At the PET-OMat-S (machine-learned potential) level, Ti7Nb2 (P-6m2) (-1.6% uniaxial strain along [0001]) shows a mean atomic volume of 17.3 A^3/atom.
At the DFT-r2SCAN level, a two-dimensional (2D) nanosheet of tin monoxide (+3% uniaxial strain along a shortest lattice vector, other dimensions held) shows an EA of 2.30 eV.
At the vdW-DF-cx level, SrCdF4 (P4/nmm) shows a computed energy band gap of 3.78 eV.
According to DFT-PBEsol, HfSnS3Se (P3m1) (-1.2% uniaxial strain along [1-100]) has a computed lowest direct band-gap energy E_dir of 1.330 eV.
At the DFT-PBE level, monoclinic In2GeHfO7 (#8) shows a formation energy per atom of -2.09 eV per atom.
According to GFN1-xTB (tight binding), monoclinic Ge5C3 (#8) (-1.5% biaxial strain in the (001) plane) has a DOS within ~0.2 eV of EF of 0.173 states/eV per atom, an E(ε) − E(0) of 2.735 meV atom⁻¹ and a mean in-plane stress σ∥ (positive = tensile) of -1.391 GPa.
At the DFT-PBE level, trigonal GeSiCSn (#156) shows a formation energy per atom of 0.39 eV per atom.
According to rigid-ion Morse (force field), Mg2SiO4 (P-3m1) (-1.5% biaxial strain in the (10-10) plane) (remark: without LO-TO splitting) has a highest phonon wavenumber at q = 0 (without LO–TO splitting) of 899 1/cm. Experiment gives unstrained Mg2SiO4 (Fd-3m) a highest zone-centre phonon of 834 cm⁻¹ (Raman).
At the HSE06@PBE level, pyrite-type platinum diphosphide (+3% biaxial strain in the (001) plane, other dimensions held) (remark: doubtful: the step to a band edge, which was taken from another method's bands, may not hold here) shows a computed energy band gap of 1.36 eV.
According to PET-OMat-S+D3(BJ) (machine-learned potential), HfSiC2 (P63mc) has a formation energy per atom of -0.07 eV per atom.
According to AM05, rhombohedral AlIn2ScO6 (#146) has a computed energy band gap of 2.60 eV.
At the DFT-HSE06 level, Na4CuPdF8 (P-1) (-1.2% biaxial strain in the (001) plane) shows a computed energy band gap of 3.40 eV.
According to PET-OMAD-S+D3(BJ) (machine-learned potential), trigonal K2BaS2 (#164) has a bulk elastic modulus of 31 GPa.
At the DFT-PBEsol level, tetragonal BTO shows a lattice parameter along the a axis of 3.969 angstrom, a unit-cell parameter c of 4.048 angstrom, a ρ_calc of 6.072 g/cm³, a nearest-neighbor distance averaged over all atoms of 2.094 angstrom, a minimum first-shell distance around Ba of 2.786 angstrom and a longest Ba–neighbour distance in the first coordination sphere of 2.885 angstrom. Experiment gives it a = 3.99, c = 4.04 Å (tetragonal perovskite) and a density of 6.06 g/cm³ (tetragonal, single crystal, 299 K).
At the DFT-PBE level, trigonal WSbS3 (#156) (remark: doubtful: it includes the strain energy of another functional's geometry) shows a formation energy per atom of 0.01 eV per atom.
At the AM05 level, orthorhombic MoWN2 (#44) (+0.8% biaxial strain in the (010) plane) shows a DOS within ~0.2 eV of EF of 0.432 states/eV per atom.